DFT results

SrPtH4 (I4/mcm) / DD-RSH-CAM with spin-orbit coupling / theoretical DD-RSH-CAM direct–fundamental gap difference Eg,dir − Eg 0.48 eV
F2 Ni1 S4 W2 (P-3m1, No. 164) / r2SCAN meta-GGA / modulus of elasticity in shear 29 GPa / tensile modulus 71 GPa
Au1 Ca2 N1 (Cmcm, No. 63) / r2SCAN meta-GGA / density 6.16 g/cm³ / energy above the convex hull of competing phases -39 meV/atom / atomization energy per atom 4.02 eV per atom / density of states at the Fermi level 0.07 per eV per atom
Ca1 O6 Pt3 (Cmmm, No. 65), temperature: 300 / Boltzmann equation in PET-MAD, on a structure that the potential relaxed and DFT didn't / isotropic average of the lattice thermal conductivity κl at room temperature from MLP-based BTE calculations 44.55 W/(m K) / phonon thermal conductivity in the direction of highest conductivity at room temperature from Boltzmann transport calculations with an ML potential 53.83 W/(m K) / phonon thermal conductivity κph in the direction where it is lowest, from the Boltzmann equation with an ML potential at room temperature 34.22 W/(m K) / max/min LTC anisotropy at room temperature (MLIP-BTE) 1.57 / average isotopically pure lattice thermal conductivity at room temperature (BTE, machine-learning potential) 45.19 W/(m K) / average phonon broadening relative to mode frequency at room temperature from the BTE with a machine-learning force field 0.61 %
Cs1 Hg1 Sb1(0 1 0) (Pbca, No. 61) / r2SCAN meta-GGA / valence band maximum below the vacuum level 2.71 eV
Rb1 Sb1 Sr1(0 0 1) (P4/nmm, No. 129) / r2SCAN meta-GGA / valence band maximum below the vacuum level 2.62 eV
Br2 Sn2 Te1 (R-3m, No. 166) / r2SCAN+rVV10 / E_form -0.56 eV per atom
KV6S8 (P-6) / r2SCAN meta-GGA / E_form -1.35 eV per atom
C4 O1 Zr5 (R-3m, No. 166) / r2SCAN meta-GGA / bulk modulus K 219 GPa
O2 Si1 (Cc, No. 9) / r2SCAN meta-GGA / lowest zone-centre optical mode frequency 47 cm-1 / highest zone-centre phonon wavenumber with the longitudinal-optical (LO) correction 1246 cm-1 / mean polar phonon frequency 564 cm-1
F3 Li1 Mn1 (R3c, No. 161) / r2SCAN+U, at 0 K, by one route / spontaneous polarization 40.2 μC cm⁻²
Mo3 O14 V2 (C2, No. 5) / r2SCAN+U / volume per atom 13.2 Å³ per atom
Ge2 O5 Pt1 (Pnma, No. 62) / HSE06 hybrid DFT / magnetic moment per atom 0.00 μB/atom
NaAl(CN2)2 (Pbcn) / B3LYP, of the electrons alone, at long wavelengths / n_max − n_min 0.443 / refractive index (RI) 1.790
Ba1 Ca6 Mg3 O24 Si6 Sn2 (P-3, No. 147) / HSE06 hybrid DFT / theoretical energy gap 5.40 eV
Ta3Sb (Pm-3n) / DFT (PBEsol) / volume per atom 18.0 Å³ per atom; vs experimental value: volume = 18.24 Å³/atom (diffraction)
Cs2 O6 Sb1 V1 (Pnma, No. 62), temperature: 900, bands: hse06, carriers: electrons, doping: 19 / r2SCAN's bands fitted to HSE06's (with spin-orbit coupling) / E_CBM − E_VBM of the bands used (HSE06+SOC) 4.44 eV
Ta3Al2 (Cmmm), compare: mixture / LDA against the same mixture relaxed again / E(compound) − E(competing-phase mixture) in DFT-LDA 35 meV/atom
BeSi3B21As3 (P1) / r2SCAN+rVV10 / E_form -0.11 eV per atom
Ru1 Sn2 (Cmce, No. 64) / r2SCAN meta-GGA / magnetic moment per atom 0.00 μB/atom
PdSeS (Pca21), temperature: 900, bands: hse06, carriers: electrons, doping: 19 / strained cells' stresses (r2SCAN+rVV10) / longitudinal elastic stiffness given to AMSET 79 GPa
MgTeS3 (R3c), (0001) surface / r2SCAN+rVV10 / surface energy γ 0.33 J m-2
Cs2 H6 Sn1 (Fm-3m, No. 225) / r2SCAN meta-GGA / volume per atom 19.9 Å³ per atom
Co1 In2 Zn1 (P42/mnm, No. 136) / HSE06 hybrid DFT / theoretical direct gap Eg^dir 0.51 eV
CuNbO3 (C2/m) / r2SCAN+U / modulus of elasticity in shear 25 GPa / tensile modulus 65 GPa
B1 Ta1 W2(0 0 1) (I41/amd, No. 141) / r2SCAN meta-GGA / electron work function 5.07 eV
TaRhGe (F-43m), temperature: 300, grain: 20 / Boltzmann equation in r2SCAN+rVV10 / average lattice thermal conductivity at room temperature from the Boltzmann transport equation with r2SCAN 30.16 W/(m K) / lattice contribution to the thermal conductivity along the least conducting axis at room temperature, calculated by solving the BTE with the r²SCAN functional 30.16 W/(m K) / highest-to-lowest directional ratio of lattice thermal conductivity κl at room temperature obtained by solving the BTE with r2SCAN force constants 1.00 / mean phonon Γ/ω at room temperature (r2SCAN BTE) 0.35 % / Wigner coherence term as a fraction of the total lattice thermal conductivity at room temperature (r2SCAN, Boltzmann transport) 0.55 % / orientationally averaged lattice contribution to the thermal conductivity for a crystallite size of 20 nm at room temperature (vdW-corrected r2SCAN) 7.17 W/(m K)
Ge3 Ni5 (P63/mcm, No. 193) / r2SCAN meta-GGA / E_form -0.19 eV per atom
CoGe2 (Fm-3m), (331) surface, no spin / DFT (PBEsol) / surface energy γ 1.25 J m-2
Au3 Pd2 (C2/m, No. 12) / r2SCAN meta-GGA / magnetic moment per atom 0.00 μB/atom
Mg2 N5 Zr3 (I4/mmm, No. 139) / r2SCAN+rVV10 / polarization-dependent reflectance difference (1064 nm) 68 points
Br4 Cl2 Fe4 O10 Pb1 Sr6 (P-4m2, No. 115) / HSE06 with spin-orbit coupling where it matters, averaged at 300 K, over all directions (remark: without spin-orbit coupling) / direction-averaged hole mass from HSE06 0.50 m0